MgCdS2, (11-20)-oriented film, slab thickness ca. 8 Å, Miller indices {110} referred to the underlying cubic lattice | PBEsol | ionization energy: 6.30 eV
Co2Ni3Cu2 in No. 160, (11-20) face, thickness t = 5.0 Å | PBE | N(E) within ~0.2 eV of E_F: 1.265 states/eV per atom | electron spin polarization in an energy window around E_F: -70.47 % | maximum local spin moment: 1.939 μB
HfSnSi2O8 in Cmm2, neutral O vacancy (site 4 of 4), 24-atom cell, from the pure elements | PBE | energy of formation: 5.48 eV
Li3La3Si4 in No. 38 | MACE-MPA-0 (machine-learned potential) | E_form: -0.24 eV/atom
TaTe2 in No. 166 | PBE+D3(BJ) | V/N: 25.9 Å3/atom [experiment: TaTe2 (C2/m): volume 26.32 Å³/atom (diffraction)]
AgCuCl2 in P3m1, (11-20) surface, 3.9 Å film | HSE06 | calculated minimum direct band gap: 2.984 eV
Ba3TaTi2O9 in No. 164, F at the O position (next to 2 Ti), 1 out of 18 | r2SCAN (remark: doubtful: it includes the strain energy of another functional's geometry) | substitution energy: -0.01 eV
ReMoO6 in No. 99, Nb at the Mo position, 1 out of 4 | PBE | substitution energy: -1.86 eV
CdBe3S3Se in No. 156 | HSE06@PBE | calculated maximum gap around the Fermi energy: 3.139 eV | calculated HOMO-LUMO energy gap ΔE_HL: 3.139 eV
rock-salt ScN in No. 225, (110) face, thickness t = 11.1 Å | PET-MAD-S 1.6 (machine-learned potential) | γ_surf: 3.07 J/m²
MgZr2O5 in No. 63, (001) face, thickness t = 5.2 Å | PBE+rVV10L | calculated minimum direct band gap: 3.716 eV
TiMoAl4 in No. 12 | PET-OMAD-S (machine-learned potential) | incompressibility: 123 GPa